DFT results

alpha-MgH2 (space group P42/mnm) by DFT-LDA → modulus of rigidity (Hill average) 33.71 GPa, E_Hill 84.01 GPa, elastic modulus C11 71.72 GPa, elastic modulus C12 45.46 GPa, elastic modulus C13 33.47 GPa
InGaN2 (space group P3m1) by HSE06 hybrid DFT → calculated VBM–CBM gap 1.4 eV [experimental value: In0.5Ga0.5N (alloy, wurtzite, P63mc): band gap 1.75 eV (film, 295 K, optical absorption)]